Computed values

Formula; Space group; Method; Remark; Atomic volume [Å3/atom]; measured
ZrP2O6F2; P-3m1, #164; rVV10; -; 13.9; -
Ca-Pt-Ga-Sn compound CaPt2GaSn; P4/nmm, #129; r²SCAN; -; 20.4; -
Nb4GaSb2; I4/mcm; r²SCAN; -; 19.5; -
cubic Rb2PdI6; -; BLYP; -; 47.3; volume = 38.87 Å³/atom (diffraction)
strontium zinc chloride (SrZnCl4); I41/a, #88; PBEsol+D3(BJ); -; 23.9; -
cesium silver titanium telluride (Cs2Ag2TiTe4); P2, #3; PBEsol; -; 34.5; -
Ru-Pt compound RuPt2; I4/mmm, #139; PET-OMAD-S (machine-learned potential); -; 14.4; -
Sc2Ti2Ge2N; I4/mmm, #139; r²SCAN; -; 16.4; -
In4GeS3; Pmmn, #59; SevenNet-l3i5 (machine-learned potential); doubtful: it relaxed to a cell whose proportions differ from the given one's by over 8%; 27.0; -
MgIn2S2Te2; C2, #5; PBE0-1/3; -; 30.7; -
indium iron tantalum oxide (InFeTa2O8); Cm, #8; MACE-MPA-0 (machine-learned potential); -; 14.0; -
Ni-Ti compound NiTi; I4/mmm, #139; SevenNet-l3i5 (machine-learned potential); -; 13.6; NiTi (P21/m): volume = 13.68 Å³/atom (diffraction)
Cu-Al-In compound Cu9AlIn2; Immm, #71; r²SCAN; -; 13.2; -
Hf-Zr-Bi compound HfZrBi; I4mm, #107; r²SCAN; -; 23.2; -
Ba6Sr8Ca; R-3; r²SCAN; -; 59.7; -
Bi2Se2Te; Cm; r²SCAN+D3(BJ); -; 30.9; Bi2Se2Te (R-3m): volume = 29.43 Å³/atom (diffraction)